Computed values

1. tetragonal Ca3AgSn2 in P4/mmm, #123: SevenNet-l3i5 (machine-learned potential) (remark: without LO-TO splitting) highest phonon wavenumber at q = 0 (without LO–TO splitting) 155 cm-1
2. rhombohedral Pt6SnPb5 in R32, #155: MACE-MPA-0 (machine-learned potential) isotropic shear modulus μ (Hill approximation) 27.77 GPa, VRH Young's modulus 75.33 GPa, maximum phonon frequency at Γ (simulation cell) 149.6 cm-1, ΔE_mix vs. P63/mmc PtSn and P63/mmc PtPb -1.094 meV per atom, ν (Hill average) 0.356, polycrystalline longitudinal sound velocity 2.961 km/s
3. Mg3ZnO4 in Cmmm: MACE-MPA-0 (machine-learned potential) volume per atom 9.8 Å³/atom
4. rutile titanium(IV) oxide in P4_2/mnm, #136, under +5.4% shear between [110] and [001]: LDA (VWN) computed minimum direct energy gap 1.759 eV; vs experimental value: unstrained TiO2 (rutile, P42/mnm): smallest direct gap 3.2 eV
5. tetragonal AgCu2PSe4 in I-42m, #121: WC volume per atom 21.4 Å³/atom
6. Cs4TeSeS4 in Cm: optB88-vdW volume per atom 36.1 Å³/atom
7. ilmenite-type magnesium metagermanate, under uniaxial strain of +1% in the [0001] direction, other dimensions fixed: PBEsol+D3(BJ) computed minimum direct energy gap 4.002 eV; vs experimental value: unstrained MgGeO3 (Pbca): optical gap 5.68 eV (polycrystal, 295 K, diffuse reflectance)
8. trigonal Cr6O in P-31m, #162: GAM mean density of states in a window of roughly ±0.2 eV centred on E_F 1.210 states/eV per atom